DFT results

When Se4Sn3Te2 [P-3m1] is calculated with rev-vdW-DF2 (remark: doubtful: it relaxed to a cell whose proportions differ from the given one's by over 8%), the V/N is 28.6 Å^3/atom.
In the lab, unstrained MoO4Zn (P-1) shows a volume of 14.27 Å³/atom (diffraction). We ran GGA-PBEsol on monoclinic MoO4Zn ((100) biaxial strain, ε = -3%) and found that its V/N is 10.5 Å^3/atom.
We ran vdW-DF3-opt1 on AuCoCuSn [P3m1] (external pressure of 5 GPa) and found that its V/N is 16.1 Å^3/atom.
We ran r²SCAN on AlGaNP [Pmm2] and found that its V/N is 15.1 Å^3/atom.
We ran BEEF-vdW on AgAsCdS4 [I-4] and found that its V/N is 24.4 Å^3/atom.
When F5NaORb2Ti [I4mm] is calculated with GGA-PBEsol, the V/N is 15.2 Å^3/atom.
We ran MS1 on Ba2Br2MgS2 [I4/mmm] and found that its V/N is 29.8 Å^3/atom.
As measured, unstrained Ta2Ni (I4/mcm) has a volume of 15.69 Å³/atom (diffraction). We ran HSE on CuAl2-type Ta2Ni [I4/mcm] (-3% biaxial strain in the (001) plane) and found that its V/N is 14.8 Å^3/atom.
When FePd5V2 [I4/mmm] is calculated with GGA-PBEsol, the V/N is 13.8 Å^3/atom.
When HgHfCl6 [R-3] (+1.5% uniaxial strain along [0001]) is calculated with r2SCAN+D3(BJ)-ATM, the V/N is 25.3 Å^3/atom.
We ran PET-MAD-S 1.6 (machine-learned potential) on AcAs2KLi2 [C2/m] and found that its V/N is 25.7 Å^3/atom.
We ran optB88-vdW on GaLaSe2 [P21] (external pressure of 2 GPa) and found that its V/N is 25.0 Å^3/atom.
When Ga2InRh [I-4m2] is calculated with SCAN, the V/N is 16.2 Å^3/atom.
When K4Li3NaS2Se2 [Fmm2] is calculated with r²SCAN, the V/N is 24.1 Å^3/atom.
When unstrained NiSbY (F-43m) is measured, the volume is 20.96 Å³/atom (diffraction). When half-Heusler NiSbY ((001) biaxial strain, ε = -3.6%) is calculated with PET-MAD-S 1.6+D3(BJ) (machine-learned potential), the V/N is 19.6 Å^3/atom.
We ran GGA-PBEsol on CGd3Sc [Pm-3m] and found that its V/N is 24.6 Å^3/atom.